Simulation summary

crystal & space group & method & result & observed \\
\hline
tetragonal PbTiO$_3$ & - & r2SCAN0 & computed direct band gap 5.05 eV & - \\
triclinic CuWO4 & P-1 & vdW-DF3-opt2 & mean atomic volume 11 Å³/atom & volume = 11.02 Å³/atom (diffraction) \\
Ag$_2$PdO$_2$ & No. 71 & HSE06 & formation enthalpy -0.2 eV per atom & - \\
vacancy-ordered double perovskite Rb$_2$TeBr$_6$ & No. 225 & BLYP & formation enthalpy -1.1 eV per atom & - \\